{"compound": "Au", "space_group": "I4/mmm", "measured": "Au (Fm-3m): volume = 16.88 Å³/atom (293 K, diffraction)", "method": "DFT-r2SCAN", "volume [Å³/atom]": 17.7}